{"compound": "Lu2CaS4", "space_group": "No. 227", "method": "PBE", "mean atomic volume [Å³ per atom]": 26.0, "experiment": "Lu2CaS4 (Pnma): volume 22.62 Å³/atom (diffraction)"}
{"compound": "B20 cobalt monogermanide", "space_group": "No. 198", "method": "LDA", "mean atomic volume [Å³ per atom]": 11.7}
{"compound": "Nb3CrN4", "space_group": "Imm2", "system": "-1% biaxial strain in the (010) plane", "method": "r²SCAN", "mean atomic volume [Å³ per atom]": 10.0}
{"compound": "ordered Ba0.5Sr0.5ZrO3", "space_group": "No. 25", "method": "PBEsol", "remark": "doubtful: the cell's symmetry or starting geometry may have kept it from a lower structure", "mean atomic volume [Å³ per atom]": 14.3}
{"compound": "Ti3Al", "space_group": "P63/mmc", "system": "-0.75% biaxial strain in the (0001) plane", "method": "MACE-MPA-0 (machine-learned potential)", "mean atomic volume [Å³ per atom]": 16.4, "experiment": "unstrained Ti3Al (P63/mmc): volume 16.72 Å³/atom (300 K, diffraction)"}
{"compound": "Si2CGe", "space_group": "No. 160", "method": "r²SCAN", "mean atomic volume [Å³ per atom]": 15.9}
{"compound": "Bi3SbTe6", "space_group": "No. 160", "system": "+1% biaxial strain in the (001) plane", "method": "GFN1-xTB (tight binding)", "mean atomic volume [Å³ per atom]": 30.5}
{"compound": "Co2NCl", "space_group": "No. 156", "method": "PET-OMat-S (machine-learned potential)", "mean atomic volume [Å³ per atom]": 12.9}
{"compound": "MnRu", "space_group": "No. 38", "method": "PBEsol", "mean atomic volume [Å³ per atom]": 12.0}
{"compound": "Re3B", "space_group": "No. 63", "system": "at 8 GPa", "method": "WC", "mean atomic volume [Å³ per atom]": 12.1, "experiment": "Re3B (Cmcm) at ambient pressure: volume 12.21 Å³/atom (diffraction)"}
{"compound": "SnPtSSe3", "space_group": "P3m1", "method": "PBE+D3(BJ)", "mean atomic volume [Å³ per atom]": 21.9}
{"compound": "γ-Zn3P2O8", "method": "PBEsol", "mean atomic volume [Å³ per atom]": 12.3, "experiment": "Zn3P2O8 (C2/c): volume 12.80 Å³/atom (diffraction)"}
{"compound": "ordered Mg0.5Zn0.5O", "space_group": "No. 156", "method": "rigid-ion Morse (force field)", "mean atomic volume [Å³ per atom]": 11.8}
{"compound": "ordered W0.5Mo0.5N", "space_group": "No. 164", "system": "+2% biaxial strain in the (0001) plane", "method": "PBE", "mean atomic volume [Å³ per atom]": 10.5}
{"compound": "Cu2O", "space_group": "Pn-3m", "method": "PBE", "mean atomic volume [Å³ per atom]": 13.4, "experiment": "volume 12.96 Å³/atom (diffraction)"}
{"compound": "ordered HgS0.4Se0.4Te0.2", "space_group": "No. 44", "method": "Stillinger-Weber (force field)", "mean atomic volume [Å³ per atom]": 27.9}